Task: estimate the r2SCAN result for GaAs (gallium arsenide).
Answer: a 5.667 Å, theoretical density 5.280 g/cm3, average nearest-neighbor distance 2.454 Å and closest interatomic contact involving gallium 2.454 Å
As measured, GaAs (F-43m) has a = 5.653 Å (cubic zinc blende, XRD peak at bulk reference position) and a density of 5.32 g/cm³ (semi-insulating).

Q: What does HSEsol give for NbCa<sub>2</sub>N<sub>3</sub> (C2/c, #15)?
A: The speed of sound (shear waves, polycrystal) is 3.781 km s⁻¹ and the Debye temperature (elastic) is 510.9 K.

Q: What does HSE06 give for AgNiBa<sub>2</sub>N (P4/mmm, #123)?
A: The formation energy from the elements is -0.29 eV/atom.

Q: What does PET-OMAD-S (machine-learned potential) give for Zn2Ge2P3As (C2)?
A: The atomic volume is 20.3 A^3/atom.

Task: estimate the HSE06+BSE result for Mg<sub>2</sub>SSe (P3m1, #156).
Answer: RI at 589 nm (incl. excitons) 2.355

Task: estimate the HISS result for VCu3 (Pm-3m).
Answer: average DOS within approximately ±0.2 eV of the Fermi level 0.367 states/eV per atom, spin polarization P close to the Fermi level 3.09 %, shear modulus (VRH average) 33.56 GPa, VRH Young's modulus 90.72 GPa, c<sub>11</sub> 124.3 GPa and c<sub>12</sub> 90.62 GPa

Q: What does optB86b-vdW give for L11 NiCu (R-3m, #166)?
A: The atomic volume is 11.0 A^3/atom.

Task: estimate the PBEsol result for W3Cu2Al3 (P3m1) (remark: without LO-TO splitting).
Answer: top zone-centre optical mode 359 cm^-1

Q: What does r2SCANh give for In4PAs2Sb (I-4)?
A: The theoretical band gap is 0.57 eV.

Q: What does GAM give for Cd2Sn2AsSb3 (C2) (-1.5% uniaxial strain along [100])?
A: The lowest zone-center optical phonon frequency (negative if imaginary) is 37.04 cm^-1.

Task: estimate the PBEsol result for Pt<sub>4</sub>CoFeTa<sub>2</sub> (Cmmm, #65) (same cell size and shape as Ta<sub>2</sub>FeCoNi<sub>4</sub>).
Answer: average DOS within approximately ±0.2 eV of the Fermi level 0.620 states/eV per atom, spin polarization P close to the Fermi level -33.37 % and highest spin moment of any atom 1.601 Bohr magnetons

Q: What does PBEsol give for LiBeP (P63/mmc) (remark: without LO-TO splitting)?
A: The top zone-centre optical mode is 696 cm^-1.

Task: estimate the LDA result for Co<sub>6</sub>LiP<sub>4</sub> (P-6m2, #187).
Answer: formation energy from the elements -0.81 eV/atom

Q: What does BEEF-vdW give for AlNaSe<sub>2</sub> (R-3m, #166)?
A: The lowest zone-center optical phonon frequency (negative if imaginary) is 108.4 cm^-1.

Q: What does PBEsol give for SnHfO<sub>4</sub> (Cmmm, #65) (remark: doubtful: the pseudopotential, basis or grid may have caused an error)?
A: The formation energy from the elements is -2.70 eV/atom.

Task: estimate the HSE06 result for SnGe (Cm, #8).
Answer: theoretical band gap 0.00 eV